DFT results

| Compound | Symmetry | Case | Method | Remark | Result | expt. |
|---|---|---|---|---|---|---|
| Ru<sub>2</sub>CoRh | Pmm2 | - | WC | not the ground state | net magnetic moment μ 0.23 μ_B/atom | - |
| 4H-Au | P6<sub>3</sub>/mmc | [0001] axis strained uniaxially by +0.75% | GGA-PBEsol | - | cell volume per atom 17.3 Å³/atom | unstrained Au (Fm-3m): volume 16.88 Å³/atom (293 K, diffraction) |